Calculated properties

We ran MACE-MPA-0 (machine-learned potential) on KAsGeO (R3m) (remark: doubtful: it relaxed to a cell whose proportions differ from the given one's by over 8%) and found that its formation energy is -0.5 eV per atom.
In experiments on InMnNi2 (Fm-3m), the ordered moment is 3.7 μB (for Mn, 15 K, XMCD). We ran PBE on InMnNi2 (Pm-3m, No. 221) and found that its electronic density of states near the Fermi level (within about 0.4 eV) is 0.712 states/eV per atom, its spin polarization ratio near the Fermi energy is -17.85 % and its largest single-site spin moment (m_max) is 3.483 μ_B.